formula; symmetry; system; method; remark; result; experiment
Fe2ZnCu6Pb3S12(1 0 3) surface; I-4; -; DFT-r2SCAN; -; surface energy 0.35 J/m²; -
Ca4RhIn intermetallic; P-1; (0 1 0)-oriented surface; DFT-r2SCAN; -; surface energy 0.65 J/m²; -
MgAg2GeTe4(1 1 6) surface; I-4; -; DFT-r2SCAN; perhaps lowered by a distortion; surface energy 0.35 J/m²; -
TaSBr; F-43m; -; DFT-r2SCAN; the magnetic order is undecided; "largest atomic moment 0.32 μB; magnetisation 0.09 T; lead of parallel spins over the best other order 0.0 meV per magnetic atom"; -
MgGa2SnN4 (magnesium gallium tin nitride); Pmn21; -; TASK; -; calculated excess of the least direct gap over the band gap in TASK 0.00 eV; -
Pr4AgTe3 (praseodymium silver telluride); Cmmm; -; r2SCAN+rVV10; "without scattering by electrons; metallic, and in good metals electrons carry most of the heat; the lattice part leaves out scattering by electrons, so may be too high"; "lattice thermal conductivity along a at 300 K by the Boltzmann equation in r2SCAN 10.50 W/(m K); lattice thermal conductivity along b at 300 K by the Boltzmann equation in r2SCAN 10.92 W/(m K); lattice thermal conductivity along c at 300 K by the Boltzmann equation in r2SCAN 10.78 W/(m K); mean lattice thermal conductivity with one isotope of each element at 300 K by the Boltzmann equation in r2SCAN 10.87 W/(m K); lattice thermal conductivity in its best direction at 300 K by the Boltzmann equation in r2SCAN 10.92 W/(m K)"; -
Sn6SiO8; P63mc; -; DFT-r2SCAN; -; formation energy -1.68 eV per atom; -
σ-RhNb2; -; -; r2SCAN, at 300 K with vibrations; -; volume at 300 K with vibrations by r2SCAN 16.69 Å³ per atom; -
SnNbO4 (tin niobium oxide); Cm; -; HSEsol; without LO-TO splitting; highest zone-center phonon frequency 849 cm⁻¹; -
SiSe (silicon monoselenide); Pnma; temperature: 300, mass of: Si, mass: 72.6; Boltzmann equation in r2SCAN+D4, with Si's mass set to 72.6; -; "mean lattice thermal conductivity at 300 K by the Boltzmann equation in r2SCAN, with one element's mass changed 2.61 W/(m K); lattice thermal conductivity in its best direction at 300 K by the Boltzmann equation in r2SCAN, with one element's mass changed 5.32 W/(m K); lattice thermal conductivity in its worst direction at 300 K by the Boltzmann equation in r2SCAN, with one element's mass changed 0.74 W/(m K); ratio of the best direction's lattice thermal conductivity to the worst's at 300 K by the Boltzmann equation in r2SCAN, with one element's mass changed 7.20; mean lattice thermal conductivity with one isotope of each element at 300 K by the Boltzmann equation in r2SCAN, with one element's mass changed 2.66 W/(m K); mean width of the phonons, as a share of their frequency, at 300 K by the Boltzmann equation in r2SCAN, with one element's mass changed 1.70 %"; -
Mg3HfIr4 intermetallic; P4/mmm; -; DFT-r2SCAN; -; formation energy -0.67 eV per atom; -
stannite copper zinc germanium sulfide; I-42m; -; DFT-r2SCAN; -; formation energy -0.56 eV per atom; -
InGa2N3 (indium gallium nitride); Cmc21; -; r2SCAN+rVV10; -; calculated band gap 1.39 eV; -
Cu2TiSe3; C2/m; -; AMSET without the carriers' screening of phonons (r2SCAN's bands fitted to HSE06's, with spin-orbit coupling); -; "share of polar phonons in the pure crystal's scattering of electrons at 600 K 94 %; ratio of the best axis's peak power factor with electrons at 600 K by AMSET to the worst axis's at that doping 10.5; peak power factor with electrons at 600 K by AMSET along the best axis 38.5 μW/(cm K²); conductivity with 10¹⁹ electrons per cm³ at 600 K by AMSET 30 S/cm; mobility with 10¹⁹ electrons per cm³ at 600 K by AMSET 19 cm²/(V s)"; -
TiCr2 intermetallic; Fd-3m; -; linear response in r2SCAN; -; electron-phonon coupling λ 0.24; -
MgSn2O3 (magnesium tin oxide); Cmcm; -; DFT-r2SCAN; -; formation energy -1.81 eV per atom; -
BeGaAlTe4 (beryllium gallium aluminum telluride); I-4; -; DFT-HSE06; -; calculated band gap 1.74 eV; -
Hf6CN5; C2/m; -; DFT-r2SCAN; -; phonon-limited resistivity at 300 K along the best direction 14.79 μΩ cm; -
Sr4Zr3TiO12 (strontium zirconium titanium oxide); P4/mmm; -; G0W0 from r2SCAN; -; "complexity factor of the holes by G0W0 4.7; assured complexity factor of the holes by G0W0 2.6; assured density-of-states mass of the holes by G0W0 5.07 mₑ"; -
MgCoNi intermetallic; Imma; (0 0 1)-oriented surface; DFT-r2SCAN; -; work function 4.01 eV; -
CdMg2TeSe2; Cmc21; -; B3LYP; -; "calculated least direct gap 2.95 eV; calculated band gap with spin-orbit coupling 2.76 eV; density 4.08 g/cm³; energy above competing phases 51 meV/atom"; -
Sc2TeS2; Immm; -; r2SCAN's bands fitted to HSE06's (with spin-orbit coupling); -; band gap of the bands used, in HSE06 with spin-orbit coupling 1.28 eV; -
Sn4Sb2P; R-3m; -; r2SCAN+rVV10; -; "density 6.58 g/cm³; energy above competing phases 24 meV/atom; cohesive energy 3.29 eV/atom; states at Fermi level 0.30 per eV per atom"; -
triple perovskite barium cobalt tantalate; -; -; r2SCAN+U; the magnetic order is undecided; net magnetic moment 0.00 μB per atom; saturation moment per atom 0.1033 μB (hexagonal (trigonal) triple perovskite, powder, 2.1 K, magnetisation isotherm)